Computed values

Crystal, Symmetry, Case, Theory, Remark, Result, experiment
Al₃Ga₂InSb₆, "P3m1, no. 156", "(11-20) biaxial strain, ε = -2%", DFT-r2SCAN, -, lowest optical-branch frequency at the BZ center (negative for an imaginary mode) 28.36 cm-1, -
ZnHgSe2, Cm, -, DFT-r2SCAN, -, E_f -0.5 eV atom⁻¹, -
Be₂CdMg₃Te₆, "Cm, no. 8", -, optPBE-vdW, -, atomic volume 31 Å^3/atom, -
yttrium digermanate, "C2/m, no. 12", +2% biaxial (001) strain at constant perpendicular cell length, DFT-PBEsol, -, calculated E_gap 3.8 eV, -
BaCuGaNi, "R3m, no. 160", -, DFT-HSE06, -, calculated E_gap 0.0 eV, -
LiNbO3-type zinc metatitanate, "R3c, no. 161", "(0001) biaxial strain, ε = +1.5%", PBEsol+DMFT, -, calculated E_gap 3.9 eV, unstrained ZnTiO3 (R-3): band gap = 3.06 eV
B₂FePt₃, "Fmm2, no. 42", -, DFT-r2SCAN, -, atomic volume 12 Å^3/atom, -
tristrontium diarsenide, "P-3m1, no. 164", -, DFT-HSE06, doubtful: it relaxed to a cell whose proportions differ from the given one's by over 8%, E_f -1.2 eV atom⁻¹, Sr3As2 (phase not stated): formation enthalpy = -147.3 kcal/mol (298 K)
ScW₅, "Cmmm, no. 65", -, revTPSS, -, D(E) averaged from about 0.2 eV below to about 0.2 eV above E_F 0.642 states/eV per atom, -
zinc-blende indium mononitride, -, external pressure of 2.5 GPa, DFT (LDA), -, atomic volume 15 Å^3/atom, InN (P63mc) at ambient pressure: volume = 15.39 Å³/atom (diffraction)
AgCuSr₂, "P4/mmm, no. 123", -, DFT-r2SCAN, -, ab-plane electron-phonon resistivity at room temperature 17.47 micro-ohm cm; ρ_ph(300 K) along c 16.68 micro-ohm cm; dimensionless electron–phonon coupling λ_el-ph 0.438; electronic MFP λ_e (T = 300 K) 7.181 nm, -
LiNbO3-type ZnGeO3, R3c, -, r2SCAN+D3(BJ), -, calculated E_gap 2.4 eV, -
Co₂GaY₃, "P4/mmm, no. 123", -, DFT-PBEsol, -, second-order elastic constant C33 108.2 GPa; second-order elastic constant C44 38.82 GPa; largest atomic spin magnetic moment 0.754 μ_B; VRH Poisson's ratio 0.305; aggregate compressional wave velocity V_P 4.527 km/s; transverse wave speed c_T in a polycrystalline solid 2.397 km/s, -
ZrGaAl2, I4/mmm, at 10 GPa, rVV10, -, lowest optical-branch frequency at the BZ center (negative for an imaginary mode) 87.56 cm-1, -
Au₅In, "R32, no. 155", -, r2SCAN+SOC, -, atomic volume 18 Å^3/atom, -
Ca₂O₆SnTi, "Fm-3m, no. 225", -, MS2, -, E_f -2.8 eV atom⁻¹, -
GaO₂SY, "P4mm, no. 99", -, DFT (LDA), -, hole effective mass (harmonic mean over directions) 0.690 m0, -
Cs₃IO, "Pm-3m, no. 221", -, DFT (LDA), -, atomic volume 36 Å^3/atom, -
HfSe₆TiZr, "P312, no. 149", -, rVV10, -, lowest optical-branch frequency at the BZ center (negative for an imaginary mode) 55.81 cm-1, -
C₄SiTiV₂, "P3m1, no. 156", -, DFT-PBEsol, -, lowest optical-branch frequency at the BZ center (negative for an imaginary mode) 94.41 cm-1, -
CrMoN, "P4/nmm, no. 129", -, OFR2, -, E_f -0.4 eV atom⁻¹, -
AuOSeY, "Cmme, no. 67", -, MACE-MPA-0 (machine-learned potential), -, E_f -1.9 eV atom⁻¹, -
BaC₂Ru₂, "I4/mmm, no. 139", -, DFT-PBEsol, -, D(E) averaged from about 0.2 eV below to about 0.2 eV above E_F 0.459 states/eV per atom; Voigt–Reuss–Hill shear modulus 55.55 GPa; isotropic Young's modulus in the Voigt–Reuss–Hill (VRH) scheme 143.7 GPa; second-order elastic constant C11 250.9 GPa; second-order elastic constant C12 122.7 GPa; second-order elastic constant C13 56.36 GPa, -
ScZr2Zn, I-4m2, -, DFT-r2SCAN, without LO-TO splitting, top zone-centre optical mode 232 cm-1, -